Computed values

Measurements on Al2Ge2O7 (C2/c) find a = 7.132, b = 7.741, c = 9.702 Å (diffraction structure refinement, on the paper's own axes).
Q: What does DFT-r2SCAN give for monoclinic Al<sub>2</sub>Ge<sub>2</sub>O<sub>7</sub> (C2/c)?
A: The a-axis lattice constant is 7.162 Å, the unit-cell parameter b is 7.741 Å, the unit-cell parameter c is 9.724 Å, the volumetric mass density is 4.092 g/cc, the average distance from each atom to its closest neighbor is 1.741 Å and the conventional-cell β is 110.4 °.

Task: estimate the DFT-HSE06 result for a free-standing 2D crystal of ordered Hf<sub>0.5</sub>Ti<sub>0.5</sub>S<sub>0.5</sub>Se<sub>1.5</sub>.
Answer: valence band maximum below the vacuum level 5.92 eV

Q: What does DFT-r2SCAN give for tetragonal ordered Hf<sub>2</sub>Mo<sub>0.5</sub>W<sub>0.5</sub>Si<sub>2</sub> (P4/m)?
A: The K<sub>0</sub> is 187 GPa.

Q: What does DFT (LDA) give for the (010) facet of monoclinic ordered In<sub>0.2</sub>Al<sub>0.8</sub>P<sub>0.4</sub>As<sub>0.6</sub> (Cm) (d<sub>slab</sub> = 4.0 Å)?
A: The valence band maximum below the vacuum level is 5.81 eV.

Task: estimate the DFT-PBEsol result for orthorhombic CuRh<sub>3</sub>Ca<sub>2</sub>Sb<sub>4</sub> (C222).
Answer: electronic density of states near the Fermi level (within about 0.4 eV) 0.542 states/eV per atom

Task: estimate the PBEsol+DMFT result for the (100) facet of orthorhombic AlGa<sub>2</sub>Mn<sub>3</sub> (Cmmm) (d<sub>slab</sub> = 3.8 Å).
Answer: largest local d moment surviving at long times in the paramagnet 3.601 μ_B and max. instantaneous d moment 3.720 μ_B

Q: What does DFT (LDA) give for tetragonal SnV<sub>7</sub> (I4/mmm) (remark: doubtful: it includes the strain energy of another functional's geometry)?
A: The ΔE<sub>f</sub> is 0.01 eV/atom.

Task: estimate the optPBE-vdW result for a tellurium-on-selenium substitution in rhombohedral SnInNi<sub>3</sub>Se<sub>2</sub> (R-3m) (site fraction 1/8).
Answer: energy of substitution 0.73 eV

Q: What does DFT-r2SCAN give for a gallium-on-germanium substitution in double perovskite La<sub>2</sub>MgGeO<sub>6</sub> (site fraction 1/7)?
A: The a-axis lattice constant is 5.533 Å, the unit-cell parameter c is 13.34 Å, the average of the 6 shortest interatomic distances from the doping site is 1.964 Å and the relative variation of the volume per atom is 0.475 %.

Task: estimate the DFT-HSE06 result for the (11-20) facet of rhombohedral magnesium metastannate (R3c) (d<sub>slab</sub> = 5.3 Å).
Answer: average distance from each atom to its closest neighbor 1.979 Å, distance between the top and bottom atomic planes of the slab 4.556 Å and smallest interatomic separation 1.904 Å

Task: estimate the DFT-r2SCAN result for monoclinic AlZnV<sub>3</sub>TiC<sub>2</sub> (Cm).
Answer: ΔE<sub>f</sub> -0.59 eV/atom

Q: What does optB88-vdW give for a germanium-on-aluminum substitution (next to 10 Al and 2 Ni) in orthorhombic nickel trialuminide (Pmmm) (site fraction 1/24) (remark: doubtful: it includes the strain energy of another functional's geometry)?
A: The energy of substitution is 0.65 eV.

Q: What does v2-sregTM give for hexagonal SnCuDy (P6<sub>3</sub>mc)?
A: The net spin moment is 1.63 μB per atom.

Task: estimate the DFT-HSE06 result for trigonal Pd<sub>2</sub>Co<sub>3</sub>Fe (P-3m1).
Answer: electronic density of states near the Fermi level (within about 0.2 eV) 0.436 states/eV per atom, DOS spin polarization near E<sub>F</sub> -49.90 % and maximum spin magnetic moment on a single atom 3.250 μ_B

Q: What does PET-OMAD-S (machine-learned potential) give for monoclinic Cd<sub>5</sub>MgS<sub>2</sub>Se<sub>4</sub> (Cm)?
A: The ΔE<sub>f</sub> is -0.71 eV/atom.

Task: estimate the DFT-r2SCAN result for a tellurium-on-phosphorus substitution in tetragonal NiIrCaP<sub>2</sub> (I-4m2) (site fraction 1/10).
Answer: a-axis lattice constant 4.111 Å, unit-cell parameter c 9.618 Å, average of the 5 shortest interatomic distances from the doping site 2.764 Å and relative variation of the volume per atom 7.901 %